Mg$_2$NiH$_4$ (Cmmm) by PBEsol => V/N 9 Å³ per atom; vs measured: Mg2NiH4 (C2/m): volume 9.81 Å³/atom (diffraction)
Ge6SeTe5 (Cm), -2% biaxial strain in the (001) plane by PBEsol => V/N 25 Å³ per atom
Li$_2$NiV$_3$O$_8$ (P31c) by PBE+U => V/N 10 Å³ per atom
NbWSi$_4$ (C2/m) by PBE => V/N 14 Å³ per atom
VFeZn12 (Cmmm) by PBE => V/N 16 Å³ per atom
WCo$_2$Ni$_2$Si$_7$ (R3m), (0001) biaxial strain, ε = +0.5% by SevenNet-l3i5 (machine-learned potential) => V/N 13 Å³ per atom
ordered Hf$_{0.5}$Zr$_{0.5}$Se$_2$ (Cmmm) by PBEsol => V/N 26 Å³ per atom
beta-Sn$_3$N$_4$ by PBEsol => V/N 17 Å³ per atom
LuCrB$_3$C (Pbam) by PBE => V/N 9 Å³ per atom
ordered HgSe$_{0.5}$Te$_{0.5}$ (R3m) by Stillinger-Weber (force field) => V/N 31 Å³ per atom
Fe$_3$Co$_2$Mn (P4/mmm), (001) biaxial strain, ε = -2% by MEAM (force field) => V/N 12 Å³ per atom
LiTaO3 (Cmcm) by PBEsol => V/N 14 Å³ per atom; vs measured: LiTaO3 (R3c): volume 10.57 Å³/atom (293 K, diffraction)